formula  symmetry  system  expt.  method  calculated widest gap near the Fermi level [eV]  calculated gap between filled and empty levels [eV]
orthorhombic Cu2SiS3  No. 43  oxygen substituting for sulfur (site 3 of 3), substitution level 1/12  undoped Cu2SiS3 (Cc): band gap = 2.56 eV (powder)  HSE12  2.581  2.581
cubic GaAl6BN8  No. 216  -  -  DD-r2SCANH  5.249  5.249